Computed values

Task: estimate the optB88-vdW result for cubic perovskite PTO.
Answer: Hill-averaged Poisson ratio 0.273, aggregate compressional wave velocity V_P 6.093 km/s, transverse acoustic velocity v_T in polycrystalline form 3.405 km/s and Θ_D (elastic) 485.2 K
Experiment gives PbTiO3 (tetragonal perovskite, P4mm) a Poisson's ratio of 0.2. Experiment gives PbTiO3 (P4mm) a Debye temperature of 337 K (polycrystal, calorimetric, specific heat).

Q: What does SCAN give for TaGa2 [P6/mmm, no. 191]?
A: The electronic DOS in a window of about ±0.2 eV centered on the Fermi energy is 0.486 states/eV per atom and the mean magnitude of the group velocity on the Fermi surface is 4.726 10⁵ m/s.

Q: What does GFN1-xTB (tight binding) give for RhCo3Si4 [R3, no. 146]?
A: The lowest zone-center optical phonon frequency (negative if imaginary) is 144.6 cm⁻¹.

Q: What does r²SCAN give for Ti5Ga4 [P63/mcm, no. 193] (+2% uniaxial strain along [0001])?
A: The volume per atom is 16 Å^3/atom.
In the lab, unstrained Ti5Ga4 (P63/mcm) shows a volume of 16.21 Å³/atom (diffraction).

Task: estimate the PBEsol result for InGaP2 [P3m1, no. 156] (+3% shear strain between [11-20] and [1-100]).
Answer: total energy per atom referenced to zero strain 2.496 meV/atom and shear stress 1.175 GPa

Task: estimate the PBE result for InAl5P3As3 [Cm].
Answer: calculated E_g^dir 1.349 eV

Task: estimate the PBE result for Sc2OSeTe [R3m, no. 160].
Answer: electronic DOS in a window of about ±0.4 eV centered on the Fermi energy 0.157 states/eV per atom

Q: What does PBEsol give for titania(B) (-3% biaxial strain in the (001) plane)?
A: The unit cell dimension a is 11.81 Å, the b-axis lattice constant is 3.622 Å, the c is 6.708 Å, the density is 3.853 g/cc, the average nearest-neighbor distance is 1.829 Å and the minimum distance from Ti to its nearest neighbors is 1.765 Å.
Measurements on TiO2 (C2/m) find a = 12.197, b = 3.754, c = 6.535 Å (on the paper's own axes). Measurements on unstrained TiO2 (TiO2(B), monoclinic, C2/m) find a density of 3.73 g/cm³.

Task: estimate the PBE result for zirconium dioxide [Pca21, no. 29] (-0.8% uniaxial strain along [001]) (remark: doubtful).
Answer: effective mass of electrons 2.16 m_e

Task: estimate the RPBE result for 4H diamond (carbon).
Answer: calculated E_g^dir 5.260 eV
Experimentally, C (diamond, Fd-3m) has a smallest direct gap of 7.02 eV (single crystal, 295 K, reflectance).

Q: What does RPBE give for ScGaN2 [Cm, no. 8]?
A: The volume per atom is 14 Å^3/atom.

Q: What does MACE-MPA-0 (machine-learned potential) give for bct tin [I4/mmm, no. 139] (-2.4% uniaxial strain along [100])?
A: The total energy per atom referenced to zero strain is -1.283 meV/atom and the σ_uniaxial (tensile > 0) is 0.529 GPa.